Computed values

Calculations on Ag1 Br1 Cl3 In1 (P1) with SevenNet-0+D3(BJ) (machine-learned potential) (remark: without LO-TO splitting) yield a highest Γ-point phonon frequency of 292 cm-1.
With HSE06, we obtain for BaSiO3 (P212121) a theoretical E$_g$ of 6.35 eV.
With MACE-MPA-0+D3(BJ) (machine-learned potential), we obtain for ordered In$_{0.5}$Ga$_{0.5}$S$_{0.5}$Se$_{0.5}$ (R3m) a volume per atom of 25.9 Å³/atom.
With Stillinger-Weber (force field), we obtain for β-HgS ((001) biaxial strain, ε = +2%) an energy difference ΔE with respect to the unstrained lattice of 4.874 meV/atom and a mean in-plane stress σ$_∥$ (positive = tensile) of 1.533 GPa.
With PET-MAD-S 1.6+D3(BJ) (machine-learned potential), we obtain for SrCdNBr (R-3m) an E$_{form}$ of -1.00 eV/atom.
With rVV10, we obtain for Br1 I2 Lu1 (P2$_1$/m) a lowest optical phonon frequency at Γ (imaginary shown as negative) of 34.33 cm-1.
With PBEsol, we obtain for Ga1 Mg1 Ni2 (P4/mmm) an elastic stiffness coefficient c$_{13}$ of 128.3 GPa, an elastic stiffness coefficient c$_{33}$ of 145.2 GPa, an elastic stiffness coefficient c$_{44}$ of 95.68 GPa, a VRH Poisson's ratio of 0.342, a longitudinal wave velocity of the polycrystalline aggregate of 5.330 km/s and a polycrystalline shear wave velocity of 2.614 km/s.
With r2SCAN+D4, we obtain for Ba2HgO2Br2 (C2/m) (remark: without LO-TO splitting) a highest Γ-point phonon frequency of 584 cm-1.
Calculations on YAuO2 (P63/mmc) with HSE06+BSE yield a BSE refractive index at 589 nm of 2.659.
Calculations on Al3 Ga2 In1 N6 (P3m1) with vdW-DF3-opt2 yield a volume per atom of 11.7 Å³/atom.
With HSE06, we obtain for H6 Li2 Pt1 (Fm$\bar{3}$m) ((001) biaxial strain, ε = +2.4%) a theoretical direct band gap of 5.540 eV.
Calculations on Sc4P3N (Pm-3m) with r2SCAN (remark: doubtful: the cell and its end members may not have kept one structure) yield an enthalpy of mixing ΔH$_{mix}$ from the Fm$\bar{3}$m end members ScN and ScP of 285.3 meV/atom.
With PBEsol, we obtain for As1 B4 P2 Sb1 (R3m) (at p = 6 GPa) a volume change of -3.866 %.
Calculations on C1 Mg1 N2 (R$\bar{3}$m) with GW (G₀W₀@r2SCAN) yield a theoretical E$_g$ of 6.45 eV.
Calculations on In4NP2As (P3m1) with PBEsol yield a G$_{VRH}$ of 27.90 GPa, a modulus of elasticity (Hill average) of 73.89 GPa, an elastic stiffness coefficient c$_{11}$ of 104.9 GPa, an elastic stiffness coefficient c$_{12}$ of 52.68 GPa, an elastic stiffness coefficient c$_{13}$ of 45.52 GPa and an elastic stiffness coefficient c$_{33}$ of 135.1 GPa.
With PET-OMat-S (machine-learned potential), we obtain for Ni3PdAg (C2/c) (remark: without LO-TO splitting) a highest Γ-point phonon frequency of 259 cm-1.
With MACE-MPA-0 (machine-learned potential), we obtain for Al5 As1 N2 P2 (Imm2) (lattice fixed to that of Ga$_5$N$_2$P$_2$As) (remark: without LO-TO splitting) a highest Γ-point phonon frequency of 513 cm-1.
With PBEsol, we obtain for Ag2 Ni1 W1 (P4/mmm) an average DOS within approximately ±0.2 eV of the Fermi level of 1.291 states/eV per atom and an average v$_F$ of 2.671 10⁵ m/s.
Calculations on Ir2 Mg1 Ta1 (Pmmm) with MS-B86bl yield a volume per atom of 15.4 Å³/atom.
Calculations on Hf1 Se9 Sn4 Te1 (P3m1) with r2SCAN+rVV10 yield a volume per atom of 26.7 Å³/atom.
With DD-RSH-CAM, we obtain for AgScGeO4 (I-4) a theoretical E$_g$ of 5.71 eV.
Calculations on Cu2 Ir1 Zn1 (P4/mmm) with r2SCAN yield an E$_{form}$ of -0.10 eV/atom.
Calculations on MgV2O6 (C2/m) with PBEsol (remark: without LO-TO splitting) yield a highest Γ-point phonon frequency of 1002 cm-1. As measured, it has a highest zone-centre phonon of 925 cm⁻¹ (powder, Raman).
With PBEsol, we obtain for Cu1 Ni1 Si2 Y1 (I$\bar{4}$m2) an average DOS within approximately ±0.2 eV of the Fermi level of 0.384 states/eV per atom, a direction-averaged Drude plasma frequency of 5.440 eV, a Drude ħω_p (ab-plane component) of 4.910 eV, a ħω_p,c of 6.370 eV, a ρ$_{0λ}$ averaged over transport directions of 11.34 10⁻¹⁶ Ω m² and an ab-plane ρ × λ of 13.84 10⁻¹⁶ Ω m².